According to PET-OMat-S (machine-learned potential), Ga1 In1 N2 Sc4 (P-6m2, #187) has a bulk modulus K of 94 GPa.
According to HSE06, ordered Sn0.2Ge0.8 (Imma, #74) has a volume per atom of 25.2 A^3/atom.
At the r2SCAN level, Cu1 La3 Se7 Sn1 (P63, #173) ((0001)-plane biaxial strain: +2.4%) shows a wavenumber of the lowest-lying optical phonon at the Brillouin zone centre (negative if imaginary) of 41.45 1/cm, an orientationally averaged electronic relative permittivity ε_r,∞ of 7.889 and a static refractive index n(0) averaged over directions of 2.809.
According to HSE06, CaAgRhH6 (F-43m) has a calculated minimum direct band gap of 4.646 eV.
According to AM05, Cu3 Hf2 Rh1 (P4mm, #99) (at a pressure of 16 GPa) has an electronic DOS in a window of about ±0.2 eV centered on the Fermi energy of 0.482 states/eV per atom.
At the SevenNet-0 (machine-learned potential) level, ordered Sc0.8In0.2N (Immm, #71) shows a bulk modulus K of 189 GPa.
According to PBEsol, Al2 As3 Ga2 P1 (R3m, #160) has a ΔE_f of -0.39 eV per atom.
According to r2SCAN, C1 Ga1 Ti2 (R-3m, #166) has a bulk resistivity at room temperature of 15.5 μΩ-cm.
According to r²SCAN+D3(BJ), ScMg2 (Cmcm) has an electronic DOS in a window of about ±0.2 eV centered on the Fermi energy of 0.663 states/eV per atom.
At the HSE06 level, ZnCdO2 (P4/mmm) (+1.2% uniaxial strain along [001]) (remark: doubtful) shows a calculated minimum direct band gap of 2.660 eV.
At the HSE06 level, Al1 Ba1 Ge2 Ni1 (F222, #22) shows a volume per atom of 20.2 A^3/atom.
At the SevenNet-l3i5 (machine-learned potential) level, Al1 As2 In3 Sb2 (Cmm2, #35) (uniaxially strained by +0.5% along [010]) shows a wavenumber of the lowest-lying optical phonon at the Brillouin zone centre (negative if imaginary) of 41.44 1/cm.
According to PBEsol, Nb1 Ru2 Ti1 (Fm-3m, #225) (remark: doubtful) has an electronic DOS in a window of about ±0.2 eV centered on the Fermi energy of 0.954 states/eV per atom.
At the r2SCAN level, NaAu2AlF6 (R-3) shows a calculated minimum direct band gap of 1.328 eV.
At the r2SCAN level, La4 O1 (Pm-3m, #221) ((110)-plane biaxial strain: -0.8%) shows a wavenumber of the lowest-lying optical phonon at the Brillouin zone centre (negative if imaginary) of 68.90 1/cm.
According to HSE06, Gd3 In3 Pd5 Rh1 (Imm2, #44) has an electronic DOS in a window of about ±0.4 eV centered on the Fermi energy of 0.477 states/eV per atom, a spin polarization near the Fermi level of 2.12 %, a max. atomic spin moment m_s of 7.117 μB and an energy of mixing ΔE_mix (reference states: GdPd2In and GdRh2In, both in space group Fm-3m) of 17.29 meV per atom.
At the rev-vdW-DF2 level, InS (R-3m) (-3% biaxial strain in the (0001) plane) (remark: without LO-TO splitting) shows a highest optical phonon frequency at Γ of 302 1/cm. In experiments on unstrained InS (Pnnm), the highest zone-centre phonon is 317.6 cm⁻¹ (single crystal, 300 K, Raman scattering).
At the PBEsol level, Zn6S5Se (C2/m) shows an electronic DOS in a window of about ±0.4 eV centered on the Fermi energy of 0.280 states/eV per atom.
At the PBEsol level, Sn4P7N (R3) shows a ΔE_f of 0.05 eV per atom.
At the r2SCAN level, Ga (R-3m) shows a volume per atom of 21.7 A^3/atom. In experiments on Ga (Cmcm), the volume is 18.63 Å³/atom (220 K, diffraction).
At the TM level, Ga1 In4 P2 Sb3 (R3m, #160) ((0001)-plane biaxial strain: -1%) shows a strain energy per atom of 1.948 meV per atom and a half-trace of the in-plane stress tensor (compression negative) of -1.050 GPa.
According to r2SCAN, Cu2InAlO4 (C2/m) has an average electron effective mass of 0.54 m0.
At the PBEsol level, Ga2 In2 N1 Sb3 (Pmm2, #25) shows a bulk modulus K of 55 GPa.
According to PET-OMAD-S (machine-learned potential), Si5 Sr3 (P-62m, #189) has a G_VRH of 33.31 GPa, a Hill Young's modulus E_H of 80.36 GPa, a c11 of 89.10 GPa, a c12 of 14.29 GPa, a c13 of 32.04 GPa and a c33 of 75.81 GPa.
According to rVV10, ordered PtSe1.5Te0.5 (P3m1, #156) has a volume per atom of 22.9 A^3/atom.
At the HSE06+D3 level, H6O2ICl (R3m) (-3% biaxial strain in the (0001) plane) shows a volume per atom of 14.3 A^3/atom.
According to optB88-vdW, Mo1 Se6 Sn1 W1 (Cm, #8) (constrained to the SnWMoS6 lattice) has an electronic DOS in a window of about ±0.2 eV centered on the Fermi energy of 0.287 states/eV per atom.
At the HSEsol+SOC level, C1 N1 Ta1 V3 (Cm, #8) (remark: doubtful: the cells may differ in a second way, such as a distortion that only some of them made, so their differences needn't come from the stated change) shows an electronic DOS in a window of about ±0.2 eV centered on the Fermi energy of 0.443 states/eV per atom.
At the PET-OMAD-S (machine-learned potential) level, MgBeSe2 (I-42d) shows a G_VRH of 26.31 GPa, a Hill Young's modulus E_H of 68.68 GPa, a c11 of 89.24 GPa, a c12 of 46.95 GPa, a c13 of 47.40 GPa and a c33 of 70.68 GPa.
According to SevenNet-0 (machine-learned potential), Al2 Ru3 Si1 (P4/mmm, #123) (constrained to the Co3Al2Si lattice) has a wavenumber of the lowest-lying optical phonon at the Brillouin zone centre (negative if imaginary) of 118.4 1/cm.
At the optB86b-vdW level, Mn1 Ni10 Sn1 (C2/m, #12) shows an electronic DOS in a window of about ±0.4 eV centered on the Fermi energy of 1.262 states/eV per atom, a spin polarization near the Fermi level of -26.22 % and a max. atomic spin moment m_s of 3.257 μB.
At the PET-OMat-S (machine-learned potential) level, cadmium cyanamide (I-42d, #122) shows a bulk modulus K of 47 GPa.